Simulation summary

Task: estimate the HSE06, with the vacuum from r²SCAN+rVV10 result for a (100)-oriented surface of defect chalcopyrite cadmium gallium selenide.
Answer: HSE06 ionisation potential (IP) for the lowest-energy facet 7.07 eV and depth of the HSE06 conduction band minimum below the vacuum level 4.63 eV

Q: What does HSE06, with the vacuum from r²SCAN+rVV10 give for the (100) surface of beta-Ga2O3 (space group C2/m)?
A: The HSE06 ionisation potential (IP) for the lowest-energy facet is 8.06 eV and the depth of the HSE06 conduction band minimum below the vacuum level is 3.82 eV.
Experimentally, it has an electron affinity of 4 eV (single crystal, (100) face, photoemission spectroscopy).